Calculated properties

Ag2O (silver(I) oxide) (Fd-3m)
functional: HSE06
average volume per atom: 36 Å3/atom
lab value: Ag2O (Pn-3m): volume 17.50 Å³/atom (diffraction)

Ni2SiO4 (nickel(II) orthosilicate) (Fd-3m), under 20 GPa pressure
functional: r2SCAN
average volume per atom: 9 Å3/atom
lab value: Ni2SiO4 (Fd-3m) at ambient pressure: volume 9.30 Å³/atom (296 K, diffraction)

Au2NiPd3 (P4/mmm)
functional: r2SCAN
average volume per atom: 15 Å3/atom

Cd3Hg2Te5 (R3m), biaxial ε_∥ = -1%, (11-20) plane
functional: r2SCAN
average volume per atom: 35 Å3/atom

ZnCdTe2 (P-4m2), +3% uniaxial deformation along [110]
functional: PET-OMAD-S (machine-learned potential)
average volume per atom: 31 Å3/atom

BiO2 (bismuth tetroxide) (C2/c), biaxial ε_∥ = -3%, (100) plane
functional: r2SCAN
average volume per atom: 14 Å3/atom
lab value: unstrained BiO2 (C2/c): volume 13.98 Å³/atom (diffraction)

Rh4Cu2In2BC (I4/mmm)
functional: CHGNet 0.3.0 (machine-learned potential)
average volume per atom: 14 Å3/atom

Ga2S2Te (I41md), biaxial ε_∥ = -1%, (110) plane
functional: SevenNet-0 (machine-learned potential)
average volume per atom: 27 Å3/atom

C13H10N4O5 (C2), biaxial ε_∥ = +3%, (010) plane
functional: HSE06+D3
average volume per atom: 10 Å3/atom
lab value: unstrained C13H10N4O5 (C2): volume 9.89 Å³/atom (120 K, diffraction)

Ga2PtSrSi (I4mm), under 5 GPa pressure
functional: PET-MAD-S 1.6 (machine-learned potential)
average volume per atom: 19 Å3/atom

WSc6O12 (R-3), -2% uniaxial deformation along [1-100]
functional: PBEsol
average volume per atom: 11 Å3/atom
lab value: unstrained WSc6O12 (R-3): volume 11.66 Å³/atom (diffraction)

PtCo2FeN (P4/mmm), biaxial ε_∥ = +1%, (001) plane
functional: SevenNet-0 (machine-learned potential)
average volume per atom: 11 Å3/atom